DFT results

formula & space group & system & functional & remark & result & observed \\
\hline
B19′ NiTi & - & neutral interstitial B (B$_{\mathrm{i}}$), -1.5% biaxial (010) strain, 24-atom supercell, Ti-rich conditions & GGA-PBE & - & formation enthalpy 0.01 eV & - \\
HfZrTi$_6$O$_{16}$ & Pmmm, #47 & - & TPSS & doubtful & m$_e$* 1.04 m_0 & - \\
bcc iron & Im$\bar{3}$m, #229 & (001) facet, thickness t = 4.3 Å & LDA & doubtful: it includes the strain energy of another functional's geometry & surface energy 3.25 J/m2 & Fe (δ, Im-3m): mean surface energy = 2.08 J/m² (at the melting point) \\
Y$_2$ClF & R3m, #160 & - & PET-MAD-S 1.6 (machine-learned potential) & - & elastic stiffness c44 23.14 GPa; VRH Poisson's ratio 0.288; isotropic aggregate V$_P$ 4.663 km/s; aggregate shear-wave velocity V$_S$ 2.546 km/s; Debye temperature from elastic wave velocities 294.0 K & - \\
ZrO2 & P42/nmc & (100) surface, 5.4 Å film & SevenNet-l3i5 (machine-learned potential) & - & surface energy 1.53 J/m2 & ZrO2 (tetragonal, P42/nmc): mean surface energy = 0.9 J/m² (nanostructure, surface enthalpy, nanocrystalline samples, area from XRD crystallite size, oxide melt solution calorimetry) \\
ordered AgBr$_{0.75}$Cl$_{0.25}$ & Pm$\bar{3}$m, #221 & - & PET-OMAD-S+D3(BJ) (machine-learned potential) & - & enthalpy of formation -0.41 eV per atom & - \\
ordered GeTe$_{0.25}$Se$_{0.75}$ & R3m, #160 & - & r²SCAN & doubtful: it relaxed to a cell whose proportions differ from the given one's by over 8% & Debye temperature from elastic wave velocities 218.9 K & - \\
MnP-type iron monophosphide & - & - & PET-OMat-S (machine-learned potential) & not the ground state & mean atomic volume 11.3 A^3/atom & volume = 11.80 Å³/atom (diffraction) \\
ordered NiGe$_{0.25}$Si$_{0.75}$ & R3, #146 & - & GGA-PBEsol & - & lattice constant a 6.363 Å; c 7.899 Å & - \\
ordered Ba$_{0.5}$Ca$_{0.5}$F$_2$ & R$\bar{3}$m, #166 & (11$\bar{2}$0) facet, thickness t = 6.2 Å & PW91 & - & electron affinity χ 1.06 eV & - \\
MgZn$_2$O$_3$ & Cm, #8 & - & r²SCAN & - & lattice constant a 11.77 Å; b-axis lattice constant 3.257 Å; c 7.642 Å; crystal density 4.745 g/cm^3; mean NN distance 1.969 Å; β (conventional cell) 104.0 ° & - \\
GaAlNAs & R3m & (11-20) surface, 5.4 Å film & PET-OMAD-S (machine-learned potential) & - & surface energy 0.56 J/m2 & - \\
AuBr & P42/ncm & sheet, 3 layers & vdW-DF-cx & - & theoretical bandgap energy 1.53 eV & - \\
ordered Ge$_{0.25}$Si$_{0.75}$O$_2$ & Cmmm, #65 & - & r²SCAN & doubtful: it includes the strain energy of another functional's geometry & enthalpy of formation -2.63 eV per atom & - \\
tetragonal tin(II) fluoride & - & (001) facet, thickness t = 10.2 Å & SevenNet-l3i5 (machine-learned potential) & - & surface energy 0.15 J/m2 & - \\
MnPtS$_4$ & - & two-dimensional (2D) nanosheet & MACE-MPA-0 (machine-learned potential) & - & enthalpy of formation -0.42 eV per atom & - \\